Benchmark for BaFe2O4 (Cmc21)

### Néel temperature
| source | value | notes |
|---|---|---|
| r2SCAN+U fit to orders, Monte Carlo | 724 K | calculated |
| r²SCAN | 909 K | calculated |
| r2SCAN linear response, Monte Carlo | 911 K | calculated |
| experiment | 880 K | orthorhombic |
| experiment | 900 K | - |

### Density
| source | value | notes |
|---|---|---|
| HSE06 | 4.76 g/cm³ | calculated |
| r2SCAN+U | 4.77 g/cm³ | calculated |
| r²SCAN | 4.83 g/cm³ | calculated |
| experiment | 4.806 g/cm³ | orthorhombic, X-ray density, XRD Rietveld refinement |

### Volume
| source | value | notes |
|---|---|---|
| HSE06 | 15.59 Å³/atom | calculated |
| r²SCAN | 15.39 Å³/atom | calculated |
| r2SCAN+U | 15.58 Å³/atom | calculated |
| experiment | 15.40 Å³/atom | diffraction |
| experiment | 15.47 Å³/atom | diffraction |